We ran HSE06 hybrid DFT on potassium hexafluoroyttrate (Fm-3m, No. 225) and found that its volume per atom is 20.3 A^3/atom.

When Rb2CrF6 (P-3m1, No. 164) is calculated with r²SCAN+rVV10, the volume per atom is 15.1 A^3/atom. In experiments on Rb2CrF6 (Fm-3m), the volume is 17.20 Å³/atom (diffraction).

We ran HSE06 hybrid DFT on RbAlSi (C2/m) and found that its calculated bandgap is 1.01 eV.

When TiTaTc (P4mm) is calculated with r2SCAN meta-GGA, the mass density is 11.29 g/cc, the signed distance to the hull of all other phases (positive above) is 52 meV/atom, the atomization energy per atom is 6.67 eV atom⁻¹ and the N(EF) is 0.94 per eV per atom.

When Li5AuAs2 (P6_3/mmc, No. 194) is calculated with r2SCAN meta-GGA, the mass density is 4.70 g/cc, the signed distance to the hull of all other phases (positive above) is 23 meV/atom and the atomization energy per atom is 2.84 eV atom⁻¹.

We ran r²SCAN+U on K2FeIO6 (Fm-3m, No. 225) and found that its magnetic moment is 0.00 μ_B/atom.

We ran r²SCAN+rVV10 on calcium perchlorate (Fddd, No. 70) and found that its mass density is 3.11 g/cc, its signed distance to the hull of all other phases (positive above) is 108 meV/atom and its atomization energy per atom is 3.22 eV atom⁻¹. Experimentally, Ca(ClO4)2 (Pbca) has a density of 2.65 g/cm³ (298 K).

We ran r2SCAN meta-GGA on Ba2Al5 (Cmcm, No. 63) and found that its mass density is 3.41 g/cc, its atomization energy per atom is 3.39 eV atom⁻¹ and its N(EF) is 0.433 per eV per atom.

When gallium antimonate (I4_1md, No. 109) is calculated with HSEsol, the calculated direct gap Eg^dir is 3.09 eV, the calculated fundamental gap including spin–orbit effects is 3.10 eV, the mass density is 6.74 g/cc and the signed distance to the hull of all other phases (positive above) is -108 meV/atom. In experiments on GaSbO4 (tetragonal, P42/mnm), the density is 6.57 g/cm³ (powder, from lattice parameters, X-ray density).

We ran r2SCAN meta-GGA on Nb2Tl13In2S3 (P-6m2, No. 187) and found that its mass density is 9.97 g/cc, its atomization energy per atom is 2.99 eV atom⁻¹ and its N(EF) is 0.461 per eV per atom.

When ScMoF6 (P4/mbm, No. 127) is calculated with DFT (PBE), the volume per atom is 16.9 A^3/atom.

When TlSe-type KInS2 (I4/mcm) is calculated with a Pourbaix diagram (r²SCAN, with tabulated energies of ions and oxides), the highest atomic fraction in aqueous or gaseous species (excluding O and H atoms) at pH 7 over the potential range −0.7 to 0.7 V is 75 %, the volume ratio of oxygen-containing solid products to the parent phase at its least stable potential between −0.7 and 0.7 V at pH 7 is 0.6 and the max. ΔG_pbx (pH 7, −0.7 to 0.7 V) is 2.10 eV atom⁻¹.

We ran r²SCAN+rVV10 on CaPb2UO6 (P2_1/c, No. 14) and found that its B0 is 96 GPa.

When Sr8Fe2Sb2O7 (R-3m, No. 166) is calculated with r2SCAN meta-GGA, the heat of formation is -2.20 eV atom⁻¹.

When CsCo2F7 (Pmma, No. 51) is calculated with r²SCAN+U, the heat of formation is -2.36 eV atom⁻¹.

We ran r2SCAN meta-GGA on NiCu3Sb2 (P-4m2) and found that its heat of formation is -0.03 eV atom⁻¹.

We ran r2SCAN meta-GGA on KCo2Sb2 (I4/mmm, No. 139) and found that its magnetic moment is 0.00 μ_B/atom.

When Fe2O3·2H2O (C2, No. 5) is calculated with DFT (PBE), the maximum atomic magnetic moment μ_max is 3.23 μB, the magnetization is 0.00 T and the energy by which FM order is favored over the best competing order is -581 meV per magnetic atom.

When WBeB4 (P-6m2, No. 187) is calculated with r2SCAN meta-GGA, the mass density is 8.15 g/cc, the signed distance to the hull of all other phases (positive above) is 170 meV/atom, the atomization energy per atom is 6.16 eV atom⁻¹ and the N(EF) is 0.06 per eV per atom.

We ran r2SCAN meta-GGA on manganese aluminium boride MAB phase (Cmmm, No. 65) (spin-paired calculation) and found that its mass density is 5.96 g/cc, its atomization energy per atom is 4.83 eV atom⁻¹ and its N(EF) is 0.52 per eV per atom.

When MnP-type iron(III) phosphide (Pnma, No. 62) (spin-paired calculation) is calculated with r2SCAN meta-GGA, the mass density is 6.52 g/cc, the atomization energy per atom is 4.40 eV atom⁻¹ and the N(EF) is 0.859 per eV per atom. Experimentally, FeP (orthorhombic, Pnma) has a density of 6.07 g/cm³.

We ran r²SCAN+rVV10 on ScBe2CN (P3m1) and found that its mass density is 3.42 g/cc, its signed distance to the hull of all other phases (positive above) is 88 meV/atom and its atomization energy per atom is 5.89 eV atom⁻¹.

When VP2O7 (C2, No. 5) is calculated with r²SCAN+U, the heat of formation is -2.45 eV atom⁻¹.

When cesium dititanate (R32, No. 155) is calculated with G0W0 with the Bethe-Salpeter equation (from r²SCAN), the lowest G₀W₀-BSE excitation energy at Q = 0 is 4.80 eV.

We ran r²SCAN+U on Rb2CuMnF6 (I4/mmm, No. 139) and found that its maximum atomic magnetic moment μ_max is 4.09 μB, its magnetization is 0.32 T and its energy by which FM order is favored over the best competing order is 1 meV per magnetic atom.

We ran DFT (PBE) on rutile hafnium(IV) oxide (P4_2/mnm, No. 136) and found that its magnetic moment is 0.00 μ_B/atom.

We ran r2SCAN meta-GGA on InTcO4 (I4_1/a, No. 88) and found that its magnetic moment is 0.00 μ_B/atom.

We ran r²SCAN+rVV10 on Ba2CaAs2 (P3m1) and found that its mass density is 4.30 g/cc and its atomization energy per atom is 3.86 eV atom⁻¹.

When LiMo2O4 (P-1, No. 2) is calculated with r²SCAN+rVV10, the volume per atom is 10.7 A^3/atom.

When BaB2Se4 (I4/m, No. 87) is calculated with r2SCAN meta-GGA, the B0 is 27 GPa.

When LiSr2Mg2N3 (P3m1, No. 156) is calculated with r²SCAN+rVV10, the magnetic moment is 0.00 μ_B/atom.

When Na5Pd3Pb4 (P-62m, No. 189) is calculated with r2SCAN meta-GGA, the heat of formation is -0.29 eV atom⁻¹.